Simulation summary

Task: estimate the DFT-HSE06 result for ZrVCu2Ge4 (P4mm).
Answer: computed band gap 0.00 eV

Q: What does DFT-HSE06 give for Ba2LaBiO6 (C2/m) (-3% uniaxial strain along [010])?
A: The computed smallest direct gap is 3.924 eV, the energy relative to the unstrained cell is 6.682 meV/atom and the uniaxial stress, positive in tension is -4.237 GPa.
When unstrained Ba2LaBiO6 (C2/m) is measured, the band gap is 1.6 eV (optical absorption).

Q: What does DFT-PBEsol give for cubic Cu₄HfLi (F4̄3m)?
A: The density of states within about 0.2 eV of the Fermi level is 0.569 states/eV per atom, the shear modulus (Hill average) is 59.16 GPa, the Young's modulus (Hill average) is 154.1 GPa, the elastic constant C11 is 190.6 GPa, the elastic constant C12 is 99.61 GPa and the elastic constant C44 is 70.54 GPa.

Task: estimate the DFT-r2SCAN result for cubic Li₄Cl₃Br (Pm3̄m) (ε_biax = -1.2% in the (001) plane).
Answer: computed band gap 6.90 eV

Q: What does DFT-r2SCAN give for In2GaP2Bi (Cm)?
A: The density is 5.777 g/cm³, the mean distance to the nearest neighbour is 2.509 Å, the lattice constant a is 14.13 Å, the lattice constant b is 4.225 Å, the lattice constant c is 6.050 Å and the β of the conventional cell is 114.8 °.

Task: estimate the DFT-PBEsol result for tetragonal Al₂CuNaSe₄ (I4̄) (remark: doubtful).
Answer: hole mass (harmonic mean over directions) 0.637 m_e

Q: What does DFT-r2SCAN give for hexagonal PdHf₂N (P6₃/mmc)?
A: The volume is 15.2 Å³/atom.

Q: What does HSE12 give for rhombohedral Al₄BP₄Sb (R3m) (under 3 GPa)?
A: The computed band gap is 0.00 eV.

Task: estimate the DFT-PBEsol result for monoclinic Y₄Te₃S₄ (C2/m).
Answer: lowest optical phonon at the zone centre (negative if imaginary) -32.62 cm⁻¹, mean electronic relative permittivity 9.165 and long-wavelength refractive index (mean over directions) 3.027

Q: What does HSE06+D3(BJ) give for HfNb2S6 (P-31m)?
A: The bulk modulus is 56 GPa.

Q: What does GAM give for tetragonal SnCs₂F₃Br (I4mm) (remark: doubtful: it includes the strain energy of another functional's geometry)?
A: The formation energy is -2.34 eV/atom.

Task: estimate the PET-OMat-S (machine-learned potential) result for Ca2CoPt3 (C2/m).
Answer: formation energy -0.73 eV/atom

Task: estimate the HSE06+BSE result for rhombohedral ZrBi₂BaO₆ (R3̄) (under 1.5 GPa).
Answer: refractive index at 589 nm with excitons 2.356

Q: What does MACE-MPA-0 (machine-learned potential) give for NiPdAu2In8 (I4/mmm)?
A: The bulk modulus is 61 GPa.

Q: What does revTPSS give for trigonal Sn₃Ge₄C (P3m1)?
A: The density of states within about 0.2 eV of the Fermi level is 0.130 states/eV per atom.

Task: estimate the r2SCAN+D3(BJ) result for CaMg2WO6 (R3).
Answer: static dielectric constant 14.0

Task: estimate the r2SCAN+D3(BJ) result for orthorhombic WScB₂ (Amm2).
Answer: density of states within about 0.2 eV of the Fermi level 0.316 states/eV per atom, mean Fermi velocity 5.149 10⁵ m/s, Drude plasma energy (mean over directions) 4.758 eV and resistivity times mean free path, ρλ (mean over directions) 12.76 10⁻¹⁶ Ω m²

Task: estimate the B3PW91 result for B20 RuGe (P213) (+1.5% biaxial strain in the (111) plane) (remark: doubtful).
Answer: computed smallest direct gap 1.074 eV
In the lab, unstrained RuGe (B20 cubic, P213) shows a band gap of 0.15 eV (ceramic, electrical resistivity).

Q: What does PET-OMAD-S (machine-learned potential) give for tetragonal Cu₂NbTiSi₄ (P4mm)?
A: The lowest optical phonon at the zone centre (negative if imaginary) is 135.8 cm⁻¹.

Q: What does PET-OMat-S (machine-learned potential) give for monoclinic BiRuSe (P2₁/c) (remark: without LO-TO splitting)?
A: The highest zone-center phonon frequency is 266 cm-1.

Task: estimate the DFT-PBEsol result for hexagonal InTi₄SiC₂ (P6̄m2).
Answer: elastic constant C33 296.4 GPa, elastic constant C44 117.6 GPa, Poisson's ratio (Hill average) 0.204, longitudinal speed of sound in a polycrystal 7.522 km/s, transverse speed of sound in a polycrystal 4.589 km/s and elastic Debye temperature 631.8 K

Task: estimate the DFT-HSE06 result for tetragonal ZnRuY₂ (P4/mmm).
Answer: computed band gap 0.00 eV

Q: What does PET-OMAD-S (machine-learned potential) give for Si3GeSn2 (I-4m2)?
A: The bulk modulus is 63 GPa.

Task: estimate the PET-OMAD-S (machine-learned potential) result for rhombohedral ZnHg₄SeTe₄ (R3m).
Answer: shear modulus (Hill average) 12.80 GPa, Young's modulus (Hill average) 34.95 GPa, elastic constant C11 63.57 GPa, elastic constant C12 33.15 GPa, elastic constant C13 30.39 GPa and elastic constant C33 73.19 GPa